Calculated properties

NbTa2Si6 [C222] / BLYP (remark: doubtful: it includes the strain energy of another functional's geometry) / formation energy: -0.15 eV/atom
Pd3Nb2Se8 [Pbam] / DFT-PBE / unit-cell parameter a: 11.22 Å / length of lattice vector b: 15.57 Å / cell length c: 3.613 Å / density: 5.981 g/cm3 / average nearest-neighbor distance: 2.493 Å / shortest Se nearest-neighbour distance: 2.463 Å
ZrSi2Ge3 [I-4m2] / DFT (LDA) / electronic DOS in a window of about ±0.2 eV centered on the Fermi energy: 0.449 states/eV per atom
W3MoSi8 [P2/m], +3% biaxial strain in the (010) plane / PET-MAD-S 1.6 (machine-learned potential) / mean atomic volume: 14.0 Å3/atom
trigonal Se [P3221], at 1 GPa / hybrid DFT (HSE06) / calculated E_g^dir: 0.993 eV [experiment: Se (P3221) at ambient pressure: smallest direct gap 1.95 eV (at an unstated temperature)]
nisbite (nickel diantimonide) / revPBE / electronic DOS in a window of about ±0.2 eV centered on the Fermi energy: 0.453 states/eV per atom
Pb2FeSi2O7 [P-421m] / DFT (r2SCAN) / maximum site-projected spin moment: 3.600 μ_B
calcite-type GaBO3 [R-3c], +1% biaxial strain in the (10-10) plane / DFT (r2SCAN) / cell length c: 14.34 Å / density: 4.913 g/cm3 / average nearest-neighbor distance: 1.501 Å / shortest Ga nearest-neighbour distance: 1.991 Å / distance from Ga to its farthest first-shell neighbor: 2.018 Å / ε_zz (z normal to the (10-10) plane): -0.603 % [experiment: unstrained GaBO3 (R-3c): a = 4.571, c = 14.192 Å (single crystal, 293 K, single-crystal X-ray diffraction)]
wurtzite aluminum nitride, external pressure of 3 GPa / PW91 / static ε_r: 8.5 [experiment: AlN (wurtzite, P63mc) at ambient pressure: static permittivity 9.14 (average)]
NaHTeO4 [P21/c] / MACE-MPA-0+D3(BJ) (machine-learned potential) / formation energy: -1.30 eV/atom
Ag6STeI2 [C2] / PET-OMAD-S (machine-learned potential) (remark: without LO-TO splitting) / highest Γ-point phonon frequency: 283 cm^-1
Ga4TeSe2S [P3m1] / DFT (LDA) / formation energy: -0.50 eV/atom
In4PSb3 [P-4m2], in the unit cell of In4AsSb3 / PET-MAD-S 1.6 (machine-learned potential) / arithmetic mean of the Voigt and Reuss shear moduli: 22.71 GPa / Young's modulus (Voigt–Reuss–Hill average): 57.91 GPa / elastic stiffness coefficient c11: 78.61 GPa / elastic stiffness coefficient c12: 17.37 GPa / elastic stiffness coefficient c13: 32.99 GPa / elastic stiffness coefficient c33: 61.87 GPa
TiNbCu2 [P4mm] / DFT (r2SCAN) / formation energy: -0.01 eV/atom
WMoS4 [P-6m2], ε_biax = +4.5% in the (0001) plane, all other strains zero / PBE+D3(BJ) / average nearest-neighbor distance: 2.438 Å / shortest Mo nearest-neighbour distance: 2.435 Å / distance from Mo to its farthest first-shell neighbor: 2.435 Å
Ni2MnTl [Fm-3m] / DFT (r2SCAN) / electronic DOS in a window of about ±0.2 eV centered on the Fermi energy: 0.740 states/eV per atom / Fermi-surface average of v_F: 4.249 10⁵ m/s / spin polarization near E_F: -50.05 % / maximum site-projected spin moment: 3.876 μ_B